Simulation summary

rock-salt NaBr (Fm-3m)
functional: PBEsol+D3(BJ)
cell volume per atom: 24.5 Å^3/atom
experimental value: volume 26.64 Å³/atom (diffraction)

cubic B4As3N (P-43m)
functional: PBEsol
cell volume per atom: 11.4 Å^3/atom

rhombohedral InAl3As4 (R3m)
functional: LDA
cell volume per atom: 23.5 Å^3/atom

wurtzite BN, P = 9 GPa
functional: non-SCC DFTB (tight binding)
cell volume per atom: 6.2 Å^3/atom
experimental value: BN (F-43m) at ambient pressure: volume 5.91 Å³/atom (diffraction)

cubic Mg2Sn, P = 0.5 GPa
functional: PBEsol
cell volume per atom: 25.3 Å^3/atom
experimental value: Mg2Sn (Fm-3m) at ambient pressure: volume 25.73 Å³/atom (diffraction)

HfZrCN (P4/mmm)
functional: PBEsol
cell volume per atom: 12.0 Å^3/atom

Heusler TiPd2Al
functional: EAM (force field)
cell volume per atom: 16.6 Å^3/atom

Cu2O (Pn-3m), +1.5% uniaxial strain along [001]
functional: PET-OMat-S (machine-learned potential)
cell volume per atom: 13.1 Å^3/atom
experimental value: unstrained Cu2O (Pn-3m): volume 12.97 Å³/atom (diffraction)

B3 ZnO, (001) biaxial strain, ε = -0.75%
functional: Tersoff (force field)
cell volume per atom: 11.7 Å^3/atom
experimental value: unstrained ZnO (P63mc): volume 11.80 Å³/atom (diffraction)

cubic HfNi2Ga (Fm-3m)
functional: PBEsol
cell volume per atom: 13.5 Å^3/atom
experimental value: volume 13.81 Å³/atom (diffraction)

trigonal Nb2ZrCN2 (P3m1)
functional: PET-OMat-S (machine-learned potential)
cell volume per atom: 11.6 Å^3/atom

half-Heusler LiZnAs (F-43m)
functional: AM05
cell volume per atom: 17.0 Å^3/atom

zinc-blende InP (F-43m)
functional: Vashishta (force field)
cell volume per atom: 25.3 Å^3/atom
experimental value: volume 25.03 Å³/atom (diffraction)

tetragonal GaAu (P4/nmm)
functional: MACE-MPA-0 (machine-learned potential)
cell volume per atom: 18.2 Å^3/atom
experimental value: GaAu (Pnma): volume 17.14 Å³/atom (diffraction)

MoB2 (P63/mmc)
functional: PBE
cell volume per atom: 9.6 Å^3/atom
experimental value: MoB2 (P6/mmm): volume 8.27 Å³/atom (diffraction)

Y4As3P (Pm-3m)
functional: PBEsol
cell volume per atom: 23.3 Å^3/atom